Computed values

compound & space group & system & method & result & observed \\
\hline
chalcopyrite AlCuS₂ & - & - & r2SCAN+D3 & formation energy -1.0 eV atom⁻¹ & - \\
Cr2AlC MAX phase & P63/mmc & - & rev-vdW-DF2 & formation energy -0.2 eV atom⁻¹ & - \\
Nb2AlC MAX phase & P63/mmc & - & optB86b-vdW & cell volume per atom 15 Å3/atom & - \\
B2 AlRu & Pm3̄m, no. 221 & based on the r2SCAN crystal structure & RPA & bulk modulus B 207 GPa & bulk modulus = 208 GPa (polycrystal, experimental column of Table 8) \\
dolomite (CaMgC₂O₆) & - & - & BLYP & cell volume per atom 11 Å3/atom & volume = 10.65 Å³/atom (diffraction) \\
CdSb-type ZnSb & - & - & B3LYP & cell volume per atom 26 Å3/atom & volume = 24.41 Å³/atom (diffraction) \\
Ba(IO₃)₂·H₂O & C2/c, no. 15 & - & revPBE+D3 & length of lattice vector a 13.371 Å; b-axis lattice constant 8.021 Å; cell parameter along the c axis 9.062 Å; ∠(a, c) 131.25 ° & b = 7.981 Å (single crystal, 295 K, single-crystal X-ray diffraction, on the paper's own axes) \\
skutterudite RhAs₃ & - & - & OFR2 & cell volume per atom 19 Å3/atom & volume = 18.86 Å³/atom (diffraction) \\
antifluorite Mg₂Si & - & - & DFT (LDA) & maximum phonon frequency at Γ with the non-analytical term correction 348 cm-1; long-wavelength LO phonon frequency ωLO 348 cm-1 & zone-centre LO phonon = 350 cm⁻¹ (300 K, free-carrier Drude term subtracted, dispersive Fourier reflection spectroscopy) \\
wolframite WNiO₄ & - & - & r2SCAN0 & Ni spin moment 1.75 Bohr magnetons & ordered moment = 2.25 μB (single crystal, for Ni, single-crystal neutron diffraction) \\
In₂HgSe₄ & I4̄, no. 82 & - & RPBE & formation energy -0.4 eV atom⁻¹ & - \\
coloradoite (HgTe) & - & - & DFT-r2SCAN & cell volume per atom 35 Å3/atom & volume = 34.01 Å³/atom (diffraction) \\
PbO & P4/nmm, no. 129 & - & r2SCANh & calculated smallest direct gap 3.08 eV & smallest direct gap = 2.84 eV (300 K, optical absorption) \\
tetradymite-type Sb₂Te₂Se & - & - & rev-vdW-DF2 & cell volume per atom 31 Å3/atom & volume = 30.32 Å³/atom (302 K, diffraction) \\
jalpaite (CuAg₃S₂) & - & - & r2SCAN+rVV10 & cell volume per atom 18 Å3/atom & volume = 18.41 Å³/atom (diffraction) \\
szomolnokite (FeSO₄·H₂O) & - & - & PBE0 & Fe spin moment 3.48 Bohr magnetons & - \\
A15 AuZr₃ & - & - & vdW-DF-cx & length of lattice vector a 5.455 Å & a = 5.482 Å (A15) \\
NdTe₂ & P4/nmm, no. 129 & - & r2SCAN+rVV10, corrected for spin-orbit coupling & formation energy -1.5 eV atom⁻¹ & - \\
α-CoI₂ & - & using the Hubbard-U-corrected r2SCAN-rVV10 structure & G₀W₀@r2SCAN+U & calculated smallest direct gap 3.31 eV & - \\
L12 SnPd₃ & - & - & DFT-r2SCAN & cell volume per atom 16 Å3/atom & volume = 15.61 Å³/atom (diffraction) \\
Sc₅Ge₃ & P6₃/mcm, no. 193 & - & DFT-PBE & formation energy -0.8 eV atom⁻¹ & - \\
eulytite (Bi₄Si₃O₁₂) & - & - & DFT (LDA) & length of lattice vector a 10.153 Å & a = 10.3 Å (diffraction) \\
CdTm₂S₄ thiospinel & - & - & PBE0 & formation energy -1.9 eV atom⁻¹ & - \\
Mn₂CaO₄ marokite & - & - & PBE0 & length of lattice vector a 3.172 Å; b-axis lattice constant 9.988 Å; cell parameter along the c axis 9.655 Å & a = 3.149, b = 9.98, c = 9.66 Å (280 K, diffraction, on the paper's own axes) \\